Calculated properties

Formula, Space group, System, observed, Theory, Remark, Result
wurtzite AlSb, P63mc, -, -, PET-OMat-S (machine-learned potential), -, elastic tensor component C44 24.29 GPa
CdBeSSe, R3m, -, -, PET-OMat-S (machine-learned potential), -, elastic tensor component C44 27.45 GPa
GaAlP2, P-4m2, -, -, PET-OMAD-S+D3(BJ) (machine-learned potential), -, elastic tensor component C44 57.21 GPa
CrZrCN, R3m, -, -, PET-OMat-S (machine-learned potential), not the ground state, "elastic tensor component C44 136.4 GPa; ν (Hill average) 0.257; aggregate compressional wave velocity VP 7.935 km s⁻¹; speed of sound (shear waves, polycrystal) 4.537 km s⁻¹; Debye temperature from elastic wave velocities 679.4 K"
BiSbSe3, R3m, -, -, PBE+D3, -, elastic tensor component C44 20.88 GPa
Ti3W3Al2C4, P3m1, -, -, PET-OMat-S (machine-learned potential), -, elastic tensor component C44 145.1 GPa
CdZn2O3, P3m1, -, -, MACE-MPA-0 (machine-learned potential), -, "elastic tensor component C44 22.62 GPa; ν (Hill average) 0.378; aggregate compressional wave velocity VP 5.066 km s⁻¹; speed of sound (shear waves, polycrystal) 2.246 km s⁻¹; Debye temperature from elastic wave velocities 314.4 K"
In2GaAlSe6, P-6m2, -, -, DFT-r2SCAN, -, "elastic tensor component C44 33.75 GPa; ν (Hill average) 0.340; aggregate compressional wave velocity VP 4.256 km s⁻¹; speed of sound (shear waves, polycrystal) 2.094 km s⁻¹; Debye temperature from elastic wave velocities 240.8 K"
Au2AgSn, P-6m2, -, -, DFT-PBEsol, -, "elastic tensor component C44 28.26 GPa; ħω_p (directional average) 7.058 eV; in-plane Drude plasma frequency 7.317 eV; bare c-axis plasma frequency ωp,c 6.509 eV; direction-averaged ρλ 9.500 10⁻¹⁶ Ω m²; basal-plane ρλ 9.414 10⁻¹⁶ Ω m²"
Hf2CN, P4/mmm, on the lattice of Ti2CN, -, SevenNet-l3i5 (machine-learned potential), -, elastic tensor component C44 164.1 GPa
ZnGeN2, R3m, -, -, MACE-MPA-0 (machine-learned potential), -, "elastic tensor component C44 63.13 GPa; ν (Hill average) 0.278; aggregate compressional wave velocity VP 6.618 km s⁻¹; speed of sound (shear waves, polycrystal) 3.669 km s⁻¹; Debye temperature from elastic wave velocities 529.6 K"
NbIrCo2, P4/mmm, -, -, MACE-MPA-0 (machine-learned potential), -, "elastic tensor component C44 160.7 GPa; ν (Hill average) 0.305; aggregate compressional wave velocity VP 5.946 km s⁻¹; speed of sound (shear waves, polycrystal) 3.151 km s⁻¹; Debye temperature from elastic wave velocities 443.4 K"
Ta2NbN3, P-6, -, -, PET-MAD-S 1.6 (machine-learned potential), -, "elastic tensor component C44 181.5 GPa; ν (Hill average) 0.243; aggregate compressional wave velocity VP 6.432 km s⁻¹; speed of sound (shear waves, polycrystal) 3.747 km s⁻¹; Debye temperature from elastic wave velocities 548.3 K"
delta-VN, -, -, "Debye temperature 420 K (calorimetric); VN (Fm-3m): C44 133 GPa (film, line-focus acoustic microscopy), Poisson's ratio 0.256 (film, VRH average of measured elastic constants)", DFT-PBEsol, -, "elastic tensor component C44 135.2 GPa; ν (Hill average) 0.281; aggregate compressional wave velocity VP 9.548 km s⁻¹; speed of sound (shear waves, polycrystal) 5.269 km s⁻¹; Debye temperature from elastic wave velocities 857.8 K"
Mg, Fm-3m, -, "Mg (P63/mmc): longitudinal speed of sound 5770 m/s, or 5.77 km/s (mean value), transverse speed of sound 3.163 km/s (293 K); Mg (hcp, P63/mmc): Poisson's ratio 0.29 (polycrystal); Mg (hexagonal, P63/mmc): Debye temperature 330 K", DFT-PBEsol, -, "elastic tensor component C44 25.58 GPa; ν (Hill average) 0.313; aggregate compressional wave velocity VP 5.719 km s⁻¹; speed of sound (shear waves, polycrystal) 2.983 km s⁻¹; Debye temperature from elastic wave velocities 351.2 K"
In2GaAlS6, R3, -, -, MACE-MPA-0 (machine-learned potential), -, elastic tensor component C44 19.29 GPa
LaGa3B4O12, R32, -, -, SevenNet-l3i5 (machine-learned potential), -, elastic tensor component C44 46.86 GPa
Cd3STe2, I-4m2, -, -, MACE-MPA-0 (machine-learned potential), -, "elastic tensor component C44 18.66 GPa; ν (Hill average) 0.347; aggregate compressional wave velocity VP 3.271 km s⁻¹; speed of sound (shear waves, polycrystal) 1.585 km s⁻¹; Debye temperature from elastic wave velocities 165.5 K"
Ag2CuSn, I-4m2, -, -, MACE-MPA-0 (machine-learned potential), -, "elastic tensor component C44 19.91 GPa; ν (Hill average) 0.413; aggregate compressional wave velocity VP 3.138 km s⁻¹; speed of sound (shear waves, polycrystal) 1.207 km s⁻¹; Debye temperature from elastic wave velocities 156.0 K"
Ba, Im-3m, -, "C44 10 GPa (bcc), Poisson's ratio 0.28 (bcc, polycrystal, derived from measured elastic moduli), longitudinal speed of sound 2080 m/s (bcc, 293 K), transverse speed of sound 1.28 km/s, Debye temperature 110 K (approximate value)", optB88-vdW, -, "elastic tensor component C44 10.77 GPa; ν (Hill average) 0.230; aggregate compressional wave velocity VP 2.140 km s⁻¹; speed of sound (shear waves, polycrystal) 1.268 km s⁻¹; Debye temperature from elastic wave velocities 106.8 K"
Ba2ZrNbO6, P4/mmm, -, -, MACE-MPA-0 (machine-learned potential), -, elastic tensor component C44 63.70 GPa
Zn2PBr, P-6m2, -, -, SevenNet-0 (machine-learned potential), -, "elastic tensor component C44 24.74 GPa; ν (Hill average) 0.360; aggregate compressional wave velocity VP 4.159 km s⁻¹; speed of sound (shear waves, polycrystal) 1.948 km s⁻¹; Debye temperature from elastic wave velocities 230.5 K"
Co2GaSn, P4/mmm, -, -, SevenNet-l3i5 (machine-learned potential), doubtful: it relaxed to a cell whose proportions differ from the given one's by over 8%, "elastic tensor component C44 30.00 GPa; ν (Hill average) 0.368; aggregate compressional wave velocity VP 4.504 km s⁻¹; speed of sound (shear waves, polycrystal) 2.059 km s⁻¹; Debye temperature from elastic wave velocities 288.3 K"
TiN, -, -, C44 163 GPa (cubic), DFT-r2SCAN, -, elastic tensor component C44 176.4 GPa